{"formula": "4H-Ge", "sg": "P63/mmc", "xc": "LDA", "softest optical mode frequency at q = 0 (negative if unstable) [cm⁻¹]": 50.38}
{"formula": "orthorhombic CrB", "case": "+1% uniaxial strain along [010]", "xc": "PET-OMat-S (machine-learned potential)", "softest optical mode frequency at q = 0 (negative if unstable) [cm⁻¹]": 279.6}
{"formula": "wurtzite LiF", "case": "-1% biaxial strain in the (0001) plane", "xc": "PBEsol", "softest optical mode frequency at q = 0 (negative if unstable) [cm⁻¹]": 137.8, "average electronic part of the relative permittivity": 1.907, "zero-frequency electronic refractive index (directional average)": 1.381, "birefringence Δn (ne − no)": 0.005, "experiment": "unstrained LiF (Fm-3m): electronic permittivity 1.96, refractive index 1.4 (at 1000 nm)"}
{"formula": "Sc2GaN3 (scandium gallium nitride)", "sg": "I4/mmm", "case": "-3.6% uniaxial strain along [001], other dimensions held", "xc": "PBEsol", "softest optical mode frequency at q = 0 (negative if unstable) [cm⁻¹]": 43.89}
{"formula": "3R-AgInO2", "xc": "r2SCAN", "softest optical mode frequency at q = 0 (negative if unstable) [cm⁻¹]": 81.72}
{"formula": "rocksalt PbTe", "sg": "Fm-3m", "case": "+1.6% biaxial strain in the (111) plane", "xc": "LDA", "softest optical mode frequency at q = 0 (negative if unstable) [cm⁻¹]": 36.33}
{"formula": "Ru-Ni compound RuNi", "sg": "P4/mmm", "case": "+3% uniaxial strain along [100], other dimensions held", "xc": "LDA", "softest optical mode frequency at q = 0 (negative if unstable) [cm⁻¹]": 167.4}
{"formula": "ScVNb2O8 (scandium vanadium niobium oxide)", "sg": "C222", "xc": "PET-OMat-S (machine-learned potential)", "softest optical mode frequency at q = 0 (negative if unstable) [cm⁻¹]": 53.10}
{"formula": "Pd-Ag compound PdAg7", "sg": "Pmm2", "xc": "EAM (force field)", "softest optical mode frequency at q = 0 (negative if unstable) [cm⁻¹]": 50.41}
{"formula": "SnBi2Te4 (tin bismuth telluride)", "case": "nanosheet", "xc": "PBEsol", "softest optical mode frequency at q = 0 (negative if unstable) [cm⁻¹]": 24.82}
{"formula": "GeI2", "case": "nanosheet", "xc": "PBE", "softest optical mode frequency at q = 0 (negative if unstable) [cm⁻¹]": 65.37}
{"formula": "W2S3Se", "sg": "P3m1", "case": "-2.4% biaxial strain in the (0001) plane", "xc": "PBE+D3(BJ)", "softest optical mode frequency at q = 0 (negative if unstable) [cm⁻¹]": 30.40, "average electronic part of the relative permittivity": 12.05, "zero-frequency electronic refractive index (directional average)": 3.472}
{"formula": "BaSrNb2O6 (barium strontium niobium oxide)", "sg": "P4/mmm", "xc": "SevenNet-l3i5 (machine-learned potential)", "softest optical mode frequency at q = 0 (negative if unstable) [cm⁻¹]": 58.73}
{"formula": "Al5InGa2N2As6", "sg": "Pm", "xc": "PET-MAD-S 1.6 (machine-learned potential)", "softest optical mode frequency at q = 0 (negative if unstable) [cm⁻¹]": 49.03}
{"formula": "CsCl-type PdAl", "case": "+0.5% biaxial strain in the (110) plane", "xc": "PBE", "softest optical mode frequency at q = 0 (negative if unstable) [cm⁻¹]": 214.0}
{"formula": "Cd3HgZn2Se6", "sg": "P3m1", "xc": "Stillinger-Weber (force field)", "softest optical mode frequency at q = 0 (negative if unstable) [cm⁻¹]": 28.86}
{"formula": "cubic CaTiO3", "sg": "Pm-3m", "xc": "PBE", "softest optical mode frequency at q = 0 (negative if unstable) [cm⁻¹]": -144.8, "average electronic part of the relative permittivity": 6.288, "experiment": "CaTiO3 (Pnma): electronic permittivity 6 (300 K)"}
{"formula": "Er-Y-Ag-Cd compound ErYAgCd", "sg": "F-43m", "xc": "PET-OMat-S (machine-learned potential)", "softest optical mode frequency at q = 0 (negative if unstable) [cm⁻¹]": 64.84}
{"formula": "K2TaVO6", "sg": "Fm-3m", "xc": "MACE-MPA-0 (machine-learned potential)", "softest optical mode frequency at q = 0 (negative if unstable) [cm⁻¹]": -220.5}
{"formula": "Sn3C2Ge", "sg": "P3m1", "xc": "PET-OMat-S (machine-learned potential)", "softest optical mode frequency at q = 0 (negative if unstable) [cm⁻¹]": 50.38}
{"formula": "Cs2PdCl6 (cesium palladium chloride)", "sg": "Fm-3m", "xc": "PET-OMAD-S (machine-learned potential)", "softest optical mode frequency at q = 0 (negative if unstable) [cm⁻¹]": 49.06}
{"formula": "Cu-Al compound CuAl5", "sg": "R-3c", "xc": "MACE-MPA-0 (machine-learned potential)", "softest optical mode frequency at q = 0 (negative if unstable) [cm⁻¹]": 48.60}
{"formula": "Al-In compound AlIn", "sg": "P-6m2", "xc": "PET-MAD-S 1.6 (machine-learned potential)", "softest optical mode frequency at q = 0 (negative if unstable) [cm⁻¹]": 58.93}
{"formula": "AgZr2", "sg": "I4/mmm", "xc": "PET-OMAD-S (machine-learned potential)", "softest optical mode frequency at q = 0 (negative if unstable) [cm⁻¹]": 114.0}
{"formula": "Zn-Ag compound ZnAg3", "sg": "Cmmm", "xc": "PET-OMat-S (machine-learned potential)", "softest optical mode frequency at q = 0 (negative if unstable) [cm⁻¹]": 30.60}
{"formula": "InAlPAs", "sg": "R3m", "case": "-1% biaxial strain in the (0001) plane", "xc": "SevenNet-l3i5 (machine-learned potential)", "softest optical mode frequency at q = 0 (negative if unstable) [cm⁻¹]": 75.85}
{"formula": "SnGeSiO6", "sg": "P2", "xc": "rigid-ion Morse (force field)", "softest optical mode frequency at q = 0 (negative if unstable) [cm⁻¹]": -38.52}
{"formula": "AuCu3-type ScIn3", "sg": "Pm-3m", "case": "-3.6% uniaxial strain along [111]", "xc": "PET-OMat-S (machine-learned potential)", "softest optical mode frequency at q = 0 (negative if unstable) [cm⁻¹]": 83.71}
{"formula": "Ni-Ti compound NiTi2", "sg": "Fm-3m", "xc": "PET-MAD-S 1.6 (machine-learned potential)", "softest optical mode frequency at q = 0 (negative if unstable) [cm⁻¹]": 204.6}
{"formula": "Ru", "xc": "PBE", "softest optical mode frequency at q = 0 (negative if unstable) [cm⁻¹]": 194.2}
{"formula": "GaAlNP", "sg": "P3m1", "xc": "r2SCAN+rVV10", "softest optical mode frequency at q = 0 (negative if unstable) [cm⁻¹]": 116.8}
{"formula": "anti-CdCl2-type Cs2O", "sg": "R-3m", "case": "+2.4% biaxial strain in the (0001) plane, other dimensions held", "xc": "PET-MAD-S 1.6 (machine-learned potential)", "remark": "doubtful: it relaxed to a cell whose proportions differ from the given one's by over 8%", "softest optical mode frequency at q = 0 (negative if unstable) [cm⁻¹]": 52.45}